Calculated properties

HfZrO4 (P-4m2), +2% uniaxial strain along [110]; DFT (PBE); theoretical energy band gap 4.1 eV
ordered TaTe1.5Se0.5 (P3m1); PBE+D3(BJ); density of states at the Fermi level 0.845 states/eV per atom
zircon (ZrSiO4), under biaxial strain of +1.5% in the (100) plane, other dimensions fixed; HSE06@PBE; theoretical energy band gap 6.7 eV; vs experiment: unstrained ZrSiO4 (I41/amd): band gap = 7.1 eV (estimate from synchrotron-excited luminescence spectra)
ordered Ba0.5Ca0.5Hf0.5Zr0.5O3 (F-43m), at the lattice parameters of SrCaHfZrO6; DFT (r2SCAN) (remark: doubtful); harmonic average of the effective mass of holes over crystal directions 1.254 m_0
C15 ThRu2; PET-OMat-S (machine-learned potential); speed of sound (longitudinal, polycrystalline) 3.674 km/s; speed of sound (shear waves, polycrystal) 0.720 km/s; elastic Debye temperature θD 92.08 K
CsSnI2Br (Imma), Imma ordering; SevenNet-0+D3(BJ) (machine-learned potential); VRH shear modulus G 8.01 GPa; Young's modulus E in the Hill approximation 20.97 GPa; max. Γ phonon freq. (computed cell) 120.2 cm⁻¹; total-energy difference E − E(ordered P4/mmm) 0.862 meV atom⁻¹; VRH Poisson's ratio 0.309; speed of sound (longitudinal, polycrystalline) 2.566 km/s
RhCo (P-6m2); DFT (PBEsol) (remark: doubtful); near-Fermi-level density of states (DOS, window half-width ≈ 0.2 eV) 1.236 states/eV per atom; DOS spin polarization near EF -4.01 %
BN (Fm-3m); r2SCAN+rVV10 (remark: doubtful: it includes the strain energy of another functional's geometry); formation energy 0.4 eV per atom; vs experiment: BN (phase not stated): formation enthalpy = -254.4 kJ/mol (298 K)